GaSb [P42/mnm], (001) surface, 8.7 Å film
functional: PBEsol
calculated E<sub>g</sub> (direct): 0.673 eV
measured: bulk GaSb (zincblende, F-43m): band gap = 0.81 eV (4 K)

Pb3SnSe3Te [P4mm], (110) surface, 9.4 Å film
functional: HISS
calculated E<sub>g</sub> (direct): 0.648 eV

ilmenite-type SnTiO<sub>3</sub> [R-3], isolated sheet, 1-layer slab
functional: HSE06
calculated E<sub>g</sub> (direct): 3.656 eV

KInSbH [R3m], (11-20) surface plane, 11.3 Å thick
functional: HSE06
calculated E<sub>g</sub> (direct): 1.890 eV

LaI<sub>3</sub> [Cmcm], isolated sheet, 1-layer slab
functional: HSE06+D3(BJ)
calculated E<sub>g</sub> (direct): 3.063 eV

MgSnGe<sub>2</sub>O<sub>6</sub> [C2/c], (001) surface plane, 5.4 Å thick
functional: r²SCAN
calculated E<sub>g</sub> (direct): 3.814 eV

ZnAlSbTe [R3m]
functional: HSE12
calculated E<sub>g</sub> (direct): 2.270 eV
directionally averaged hole effective mass (harmonic mean): 0.224 m₀

Tl<sub>2</sub>Pb<sub>2</sub>Se<sub>3</sub> [C2/m], (110) surface plane, 4.1 Å thick
functional: HSE06
calculated E<sub>g</sub> (direct): 2.070 eV

PbSe [P63/mmc]
functional: HSE06
calculated E<sub>g</sub> (direct): 0.147 eV
measured: PbSe (rocksalt, Fm-3m): smallest direct gap = 0.29 eV (300 K, direct)

TiGeN<sub>2</sub>O [Cc], (010) surface plane, 12.0 Å thick
functional: HSE06
calculated E<sub>g</sub> (direct): 3.162 eV

Sr2Ti2Bi2OF2 [I4/mmm], (100) surface, 4.1 Å film
functional: r²SCAN
calculated E<sub>g</sub> (direct): 0.423 eV

PdSeI<sub>2</sub> [P-1], (110) surface plane, 10.7 Å thick
functional: PBEsol
calculated E<sub>g</sub> (direct): 0.703 eV

La2ZnTiO6 [P21/c], (010) surface, 8.4 Å film
functional: HSE06
calculated E<sub>g</sub> (direct): 4.764 eV
measured: bulk La2ZnTiO6 (P21/c): band gap = 3.9 eV (powder, diffuse reflectance)

Ga<sub>4</sub>AlAs<sub>5</sub> [Imm2]
functional: HSE06@PBE
calculated E<sub>g</sub> (direct): 1.484 eV
measured: Al0.2Ga0.8As (alloy, F-43m): band gap = 1.7 eV (film, host layers of quantum well solar cell)

AgAsO3 [C2/m], (110) surface, 4.1 Å film
functional: TASK
calculated E<sub>g</sub> (direct): 2.647 eV

BeP2 [P41212], (001) surface, 8.5 Å film
functional: r²SCAN
calculated E<sub>g</sub> (direct): 1.807 eV

InGaAsSb [P222<sub>1</sub>]
functional: r2SCAN+rVV10+SOC
remark: doubtful: the gap is so narrow that the bands may be crossed or inverted
calculated E<sub>g</sub> (direct): 0.062 eV

ZrPbO<sub>4</sub> [I4<sub>1</sub>md]
functional: HSE06
calculated E<sub>g</sub> (direct): 2.432 eV

Cd2HgO3 [Imm2]
functional: HISS+SOC
calculated E<sub>g</sub> (direct): 0.962 eV
directionally averaged hole effective mass (harmonic mean): 0.524 m₀

AuPS<sub>2</sub> [Pm], isolated sheet, number of layers: 2
functional: HSE06+D3
calculated E<sub>g</sub> (direct): 1.588 eV

tetragonal H<sub>4</sub>NI, isolated sheet, number of layers: 2
functional: r2SCAN+SOC
calculated E<sub>g</sub> (direct): 4.470 eV

wurtzite-derived Mg<sub>2</sub>SbN<sub>3</sub>, (110) surface plane, 15.4 Å thick
functional: HISS+SOC
calculated E<sub>g</sub> (direct): 3.080 eV

CsCaSbBr<sub>6</sub> [P312], (11-20) surface plane, 7.3 Å thick
functional: HSE06
calculated E<sub>g</sub> (direct): 3.834 eV

Rb<sub>2</sub>PbO<sub>3</sub> [Pnma], (100) surface plane, 9.1 Å thick
functional: HSE03
calculated E<sub>g</sub> (direct): 1.511 eV

Te<sub>2</sub>Se [P6<sub>3</sub>mc], isolated sheet, number of layers: 2
functional: r2SCAN+D4
calculated E<sub>g</sub> (direct): 0.820 eV

La<sub>3</sub>AgO<sub>6</sub> [P2/m], (110) surface plane, 12.7 Å thick
functional: HSE06
calculated E<sub>g</sub> (direct): 2.492 eV

LiTlCl<sub>4</sub> [C2/m], isolated sheet, number of layers: 3
functional: HISS
calculated E<sub>g</sub> (direct): 3.988 eV

Ge2Bi2Se5 [Cm], (010) surface, 8.6 Å film
functional: TM
calculated E<sub>g</sub> (direct): 0.399 eV

MgZrTiO5 [C2/m], (100) surface, 10.0 Å film
functional: HSEsol
calculated E<sub>g</sub> (direct): 4.381 eV

RbHS [Cmcm], (100) surface plane, 7.3 Å thick
functional: r²SCAN
calculated E<sub>g</sub> (direct): 3.432 eV

thortveitite-type Sc<sub>2</sub>Ge<sub>2</sub>O<sub>7</sub>, (110) surface plane, 10.3 Å thick
functional: HSEsol
calculated E<sub>g</sub> (direct): 5.881 eV

LiAlO<sub>2</sub> [I4<sub>1</sub>/amd], (110) surface plane, 8.2 Å thick
functional: GW (G₀W₀@r2SCAN)
remark: doubtful
calculated E<sub>g</sub> (direct): 6.808 eV